formula; space group; system; theory; remark; calculated Eg [eV]; measured
C₁₄H₄S₁₂; No. 2; -; r²SCAN+D3(BJ)-ATM; -; 1.21; -
RbHg₂AlTe₄; No. 23; -; evGW@r²SCAN; -; 2.53; -
BaYSe2F; P4/mmm; -; CAM-B3LYP; -; 5.22; -
LaWO4; C2/c; +2% biaxial strain in the (010) plane; rMS-RPBEl; -; 0.00; -
Si₂H₆Cl₅SeTa; No. 36; -; HSE06+D3; -; 3.65; -
ordered Zr₀.₇₅Ti₀.₂₅S₂; No. 166; pressurized to 4 GPa; r²SCAN-L; -; 0.28; -
Cd₃HgSeS₃; No. 46; -; GW (G0W0 from r²SCAN); -; 1.24; -
Sr₄AgCu₃; No. 25; -1% axial strain in the [100] direction; vdW-DF; -; 0.00; -
PbGe₂Si₅; No. 25; +1.2% axial strain in the [001] direction; Hartree-Fock; -; 5.23; -
C₁₈H₁₀Cl₂O₂S₂; No. 2; -1.5% axial strain in the [100] direction; HSE06+D3; -; 2.04; unstrained C18H10Cl2O2S2 (P-1): optical gap 2.08 eV (295 K, optical spectroscopy)
vanadium(II) selenide (VSe); No. 194; under biaxial strain of -2% in the (0001) plane; HSE06 hybrid DFT; "not the ground state; doubtful"; 1.37; -
Al₃Ga₃S₆TeSe₂; No. 8; under biaxial strain of +3% in the (001) plane; r2SCAN meta-GGA; -; 1.01; -
SiAs₂O₇; No. 176; in the SiP₂O₇ lattice; r2SCAN meta-GGA; -; 4.63; -
Sc3In3SnSe8; R-3m; at 1 GPa; HSE06 hybrid DFT; -; 0.00; -
Cs4AuH3; Fmmm; Fmm2 order; GW (G0W0 from r²SCAN); -; 3.69; -
rutile VO2; P42/mnm; spins up-up-down-down; BEEF-vdW; -; 0.00; VO2 (monoclinic): band gap 0.6 eV (semiconducting phase, approximate value)